Simulation summary

formula & space group & case & functional & remark & result & measured \\
\hline
GdRu4Ga8 & I4/mmm & +3% biaxial strain in the (001) plane & PET-OMat-S (machine-learned potential) & - & volume 17 Å³/atom & - \\
WNbSi2 & Pmmm & at 3 gigapascals & PET-OMat-S (machine-learned potential) & - & volume 15 Å³/atom & - \\
Ga3PAsSb & Imm2 & uniaxial strain ∥ [001]: +2.4% & GLLB-SC & - & theoretical band gap 0.6 eV & - \\
Bi2RuScO6 & R3 & on the lattice of Bi2RuFeO6 & DFT (LDA) & - & density of states within about 0.2 eV of the Fermi level 0.442 states/eV per atom; spin polarisation near the Fermi level -63.80 %; largest spin moment on one atom 0.690 μB & - \\
Ruddlesden-Popper MnCa2O4 & I4_1/acd & - & DFT (r2SCAN) & - & largest spin moment on one atom 2.760 μB & ordered moment = 2.6 μB (for Mn, 1.5 K, neutron powder diffraction) \\
MoTiN2 & P-6m2 & - & DFT (PBE) & - & density of states within about 0.2 eV of the Fermi level 0.341 states/eV per atom; mean Fermi velocity 2.043 10⁵ m/s & - \\
PtNi & P3m1 & -1.6% (11-20) biaxial strain & MEAM (force field) & - & energy relative to the unstrained cell 7.028 meV/atom; mean in-plane stress, positive in tension -5.332 GPa & - \\
Pt3Sc & Pm-3m & in the YPt3 lattice & MACE-MPA-0 (machine-learned potential) & without LO-TO splitting & highest zone-center phonon 162 cm-1 & - \\